LaYTa2O8 (C2) | mBJ | computed minimum direct energy gap: 5.262 eV
titanite-type CaGe2O5 (C2/c) | PBEsol0 | computed E_gap: 5.29 eV
monoclinic Ta2MoAl7Co (Cm, monoclinic) | vdW-DF2 | volume: 15.9 A^3/atom
rhombohedral SrPtGe2 (R-3m, rhombohedral) | PBEsol | enthalpy of formation: -0.73 eV/atom
In4AlN4Sb (R3m), +1% biaxial strain in the (0001) plane | r2SCAN | computed E_gap: 0.00 eV
NaHg2GaO4 (I-42m) | MACE-MPA-0 (machine-learned potential) | elastic stiffness c44: 31.57 GPa | νH: 0.379 | longitudinal sound velocity vl (polycrystalline): 3.604 km/s | vt (polycrystal): 1.591 km/s | elastic Debye temperature θD: 211.8 K
honeycomb layered Na3SbCo2O6, 120° spin-spiral state | PBEsol | density of states within about 0.4 eV of the Fermi energy: 0.481 states/eV per atom | largest local magnetic moment (spin contribution): 2.549 μB | energy relative to the state initialized with parallel spins: -1.129 meV per Co atom [measured: Na3SbCo2O6 (C2/m): ordered moment 1.79 μB (for Co, 1.5 K, neutron powder diffraction)]
orthorhombic C3H3BrO2 (Cmc2_1, orthorhombic), under 3 GPa pressure | HSE06+BSE | median optical transition energy: 7.816 eV